With GGA-PBEsol, we obtain for WNb2Mo3Co7 (R3m) an energy of formation of -0.11 eV per atom.

With r2SCAN meta-GGA, we obtain for FeVO2F4 (P31) a largest spin moment on one atom of 4.150 μB.

Calculations on HfTiO4 (I41md) (+0.75% biaxial strain in the (001) plane) with TPSS yield a hole mass (harmonic mean over directions) of 2.345 m_e, an energy relative to the unstrained cell of 1.158 meV/atom and a mean in-plane stress, positive in tension of 2.627 GPa.

With GGA-PBEsol, we obtain for Nb3Mo3Al2 (R32) (+2% biaxial strain in the (0001) plane, other dimensions held) a calculated band gap of 0.00 eV.

With GGA-PBE, we obtain for Ba<sub>2</sub>SrSn<sub>3</sub>O<sub>9</sub> (P-3m1, No. 164) a volume of 14.4 Å³ per atom.

With GGA-PBE, we obtain for La2Sc2InGa2N7 (Imm2) a calculated band gap of 0.48 eV.

Measurements on CaSnO3 (Pm-3m) find a volume of 10.97 Å³/atom (diffraction). With GGA-PBEsol, we obtain for cubic CaSnO<sub>3</sub> a volume of 13.0 Å³ per atom.

With r2SCAN meta-GGA, we obtain for HfZrTiSe6 (P3m1) a density of 6.799 g/cm³, a mean distance to the nearest neighbour of 2.634 Å, a lattice constant a of 4.937 Å, a lattice constant c of 9.157 Å and a mean distance from the Se site to its first shell of neighbours of 3.016 Å.

With AM05, we obtain for Sc2InAlN4 (Pmmm) (+1.5% biaxial strain in the (001) plane) a mean electron mass of 0.27 electron masses.

Calculations on Mg2TiSnO6 (R3) with SevenNet-0 (machine-learned potential) yield an energy of formation of -2.54 eV per atom.

Calculations on trigonal Nb4WCN4 (#156) with PET-OMat-S (machine-learned potential) yield a volume of 11.1 Å³ per atom.

With PBE+U, we obtain for Rb<sub>5</sub>Mn<sub>3</sub>O<sub>6</sub> (I-42d, No. 122) a largest spin moment on one atom of 4.440 μB.

Calculations on HfNbNO<sub>3</sub> (P2<sub>1</sub>, No. 4) (-1.5% biaxial strain in the (001) plane, other dimensions held) with r2SCAN meta-GGA (remark: doubtful) yield a mean electron mass of 2.11 electron masses.

Calculations on Sc<sub>2</sub>InGa<sub>3</sub>N<sub>6</sub> (Pm, No. 6) with PET-OMAD-S (machine-learned potential) yield a volume of 10.6 Å³ per atom.

With GGA-PBE, we obtain for β-LiAl (Fd-3m) (at 4 GPa) a density of states within about 0.2 eV of the Fermi level of 0.168 states/eV per atom and a mean Fermi velocity of 5.399 10⁵ m/s.

With GGA-PBE, we obtain for SrGeMoO<sub>6</sub> (P312, No. 149) (-0.75% biaxial strain in the (11-20) plane) a strain normal to the (11-20) plane of 0.653 %.

With revPBE, we obtain for ScGaN<sub>2</sub> (R-3m, No. 166) an energy of formation of -0.97 eV per atom.

Calculations on Ti<sub>3</sub>C<sub>2</sub>Ge (P6<sub>3</sub>/mmc, No. 194) with GGA-PBEsol yield a volume of 12.0 Å³ per atom.

Calculations on NiAs-type MoN (+2.25% biaxial strain in the (0001) plane) with r2SCAN meta-GGA yield a density of states within about 0.2 eV of the Fermi level of 0.446 states/eV per atom and a mean Fermi velocity of 7.041 10⁵ m/s.

Calculations on MgCd2Te3 (P3m1) (+2.4% uniaxial strain along [11-20], other dimensions held) with GGA-PBEsol yield a mean distance to the nearest neighbour of 2.817 Å, a shortest distance from Mg to its first shell of neighbours of 2.806 Å and a longest distance from Mg to its first shell of neighbours of 2.820 Å.

With DFT-LDA, we obtain for AuNbCGe (R3m, No. 160) a density of states within about 0.2 eV of the Fermi level of 0.427 states/eV per atom and a mean Fermi velocity of 5.086 10⁵ m/s.

With GGA-PBE, we obtain for ZrTaC<sub>2</sub> (P4/mmm, No. 123) a lowest optical phonon at the zone centre (negative if imaginary) of 191.7 cm⁻¹.

Calculations on Hf2I3Br3 (Pm) with r2SCAN meta-GGA (remark: doubtful: it includes the strain energy of another functional's geometry) yield an energy of formation of -1.42 eV per atom.

Calculations on K<sub>2</sub>Cd<sub>2</sub>Cl<sub>3</sub>I<sub>3</sub> (P-4m2, No. 115) with GGA-PBE yield a density of 3.392 g/cm³, a mean distance to the nearest neighbour of 2.940 Å, a lattice constant a of 5.038 Å, a lattice constant c of 15.24 Å and a mean distance from the K site to its 12 nearest neighbours of 4.046 Å.